We ran TM on WNi6Zn (space group No. 123) (+2% biaxial strain in the (001) plane) and found that its volume is 11 Å³/atom. When Ti4ZrV3C4 (space group R3m) is calculated with SG4, the volume is 13 Å³/atom. We ran r2SCAN+rVV10 on M-type lutetium tantalate and found that its volume is 12 Å³/atom. In experiments on LuTaO4 (P2/c), the volume is 11.92 Å³/atom (diffraction). When AgZn3InS5 (space group No. 1) (at 1 GPa) is calculated with r²SCAN, the lowest optical phonon frequency at Γ (imaginary shown as negative) is 44.04 cm⁻¹, the mean clamped-ion dielectric constant is 5.786 and the long-wavelength refractive index n∞ averaged over polarisation directions is 2.405. In experiments on AgZn3InS5 (phase not stated) at ambient pressure, the refractive index is 2.43 (at 639 nm, along c, 298 K). When Pb3SnS4 (space group No. 123) is calculated with HSE, the volume is 26 Å³/atom. When SnGe5P6 (space group No. 8) is calculated with r²SCAN, the DOS within ~0.4 eV of EF is 0.050 states/eV per atom. When TiPd7 (space group No. 139) (+1.2% biaxial strain in the (100) plane) is calculated with r²SCAN, the c is 15.80 Å, the volumetric mass density is 11.00 g/cm³, the average nearest-neighbor distance is 2.717 Å, the shortest bond length from Ti to its first coordination sphere is 2.698 Å, the longest Ti bond length in the first coordination shell is 2.754 Å and the strain component in the direction normal to (100) is -1.633 %. We ran PET-OMAD-S (machine-learned potential) on InGaBP3 (space group No. 186) and found that its lowest optical phonon frequency at Γ (imaginary shown as negative) is 38.74 cm⁻¹. When Ta2MoB4 (space group No. 71) is calculated with HSE, the calculated energy gap is 0.0 eV. When BaSBr (space group No. 71) is calculated with HSE, the formation enthalpy is -2.0 eV/atom. When ordered ZnS0.2Se0.8 (space group No. 82) is calculated with GGA-PBEsol, the incompressibility is 68 GPa. We ran HSE on Fe3In (space group No. 221) and found that its net magnetization is 2.2 Bohr magnetons per atom.